First-principles data

| Formula | Space group | expt. | Theory | E_form [eV atom⁻¹] |
|---|---|---|---|---|
| γ-lithium aluminate | - | formation enthalpy -1190 kJ/mol (298 K, Kubaschewski's thermochemical tables) | B3LYP | -3.11 |
| Cd12Ge17B8O58 | P-4 | - | BLYP | -1.67 |
| BaSO4 | Pnma | formation enthalpy -1473.2 kJ/mol (298 K) | optB86b-vdW | -2.39 |
| thortveitite-type manganese pyrophosphate | No. 12 | - | GGA-PBE | -1.95 |